Calculated properties

crystal	symmetry	case	functional	remark	result	expt.
Cd3Al2SnO8	Cm	neutral O vacancy (site 8 of 8), 28-atom cell, from the pure elements	PBEsol	-	formation energy 2.14 eV	-
indium gallium aluminum arsenide InGaAlAs3	P1	neutral Al-on-Ga antisite defect (site 2 of 2), 24 atoms per supercell	HSE06@PBE	-	calculated widest gap near the Fermi level 1.172 eV; calculated gap between filled and empty levels 1.172 eV	-
intermetallic Ti2CuAl	P4/mmm	neutral Cu-site vacancy, 32-site supercell, all Δμ = 0 relative to the elemental phases	PBEsol	-	formation energy 2.19 eV	-
sellaite (MgF2)	-	-	PET-MAD-S 1.6+D3(BJ) (machine-learned potential)	-	volume 10.7 Å³/atom	volume = 10.88 Å³/atom (diffraction)
Sn2ZnO3	C2/m	(100) surface, 8.9 Å film	r2SCAN	-	surface energy 0.46 J/m2	-
ordered Mo0.5W0.5S2	Cm	2D sheet, number of layers: 2	LDA	doubtful	electron effective mass 0.75 m_e	-
ordered Sn0.25Si0.25Ge0.5	P3m1	Ga incorporated on the Sn sublattice, 1/9 substitution	PBEsol	-	substitution energy -0.05 eV	-
hafnium titanium selenide Hf2TiSe6	C2/m	2D sheet, number of layers: 2	PBE+D3(BJ)	doubtful	density of states within about 0.2 eV of the Fermi level 0.128 states/eV per atom	-
barium titanium tin oxide Ba4TiSn3O12	Im-3m	-	PBE	-	shear modulus (Hill average) 91.86 GPa; Young's modulus (Hill average) 226.2 GPa; highest zone-centre vibration of the computed cell 691.2 cm⁻¹; energy of mixing from BaTiO3 and BaSnO3 in the R3m structure 1.662 meV/atom; Poisson's ratio (Hill average) 0.232; longitudinal speed of sound in a polycrystal 6.287 km/s	-
intermetallic MoRe	R-3m	neutral Re-on-Mo antisite defect, 32-atom cell, Mo-rich growth conditions	PET-OMAD-S (machine-learned potential)	-	formation energy -0.80 eV	-
Bi-I	-	-	PBEsol	-	volume 34.4 Å³/atom	volume = 35.07 Å³/atom (78 K, diffraction)
Mg2PCl	P-6m2	(11-20) surface plane, 4.5 Å thick	LDA	doubtful: it includes the strain energy of another functional's geometry	surface energy 0.45 J/m2	-
zirconium titanium nitride ZrTi5N6	C2/m	(010) surface plane, 4.6 Å thick	MACE-MPA-0 (machine-learned potential)	-	surface energy 2.82 J/m2	-
potassium lanthanum titanium oxide KLaTi2O6	I-42m	-	PBEsol	-	formation energy -3.14 eV/atom	-
indium selenide InSe	Pnnm	-	PBEsol	-	formation energy -0.47 eV/atom	InSe (phase not stated): formation enthalpy = -118 kJ/mol (298.15 K)
GeSi5	Pm	-	MACE-MPA-0 (machine-learned potential)	-	volume 20.9 Å³/atom	-
L10 CoPt	P4/mmm	(110) surface plane, 9.4 Å thick	PBE	-	density of states within about 0.2 eV of the Fermi level 1.373 states/eV per atom; spin polarisation near the Fermi level -67.58 %; largest spin moment on one atom 2.005 μB	-
A15 Mo3Os	Pm-3n	neutral Mo-site vacancy, 32 atoms per supercell	r2SCAN	-	density of states within about 0.4 eV of the Fermi level 0.888 states/eV per atom	-
GaAlNAs	P3m1	Mg incorporated on the Ga sublattice (3-fold site), with 25% magnesium	r²SCAN+D3(BJ)	doubtful	density of states within about 0.4 eV of the Fermi level 0.159 states/eV per atom	-
intermetallic TiNbW2Al12	I4/mmm	neutral Al-site vacancy (next to 8 Al, 1 Nb, 1 Ti and 2 W), 32 atoms per supercell	PBE	-	density of states within about 0.4 eV of the Fermi level 0.314 states/eV per atom	-
zinc-blende AlAs	F-43m	(110) surface, 16.2 Å film	PBE+D4	-	ionization potential 5.38 eV	AlAs (F-43m): ionisation energy = 6 eV
ordered Ga0.75Al0.25N	Cm	Zn incorporated on the Ga sublattice (site 1 of 6), with 8.33% zinc	r2SCAN	-	lattice constant a 21.39 Å; lattice constant b 3.164 Å; lattice constant c 5.480 Å; mean distance from the doped site to its 4 nearest neighbours 1.995 Å; change in volume per atom 0.255 %	-
Hf3GeSe6S2	-	2D sheet	PET-OMAD-S (machine-learned potential)	doubtful: the cell and its end members may not have kept one structure	energy of mixing from Ge2Se3S and Hf2Se3S as such sheets 24.50 meV/atom	-
ordered Ta0.5Nb0.5N	Imm2	(100) surface plane, 8.9 Å thick	PBE	-	work function 4.26 eV	-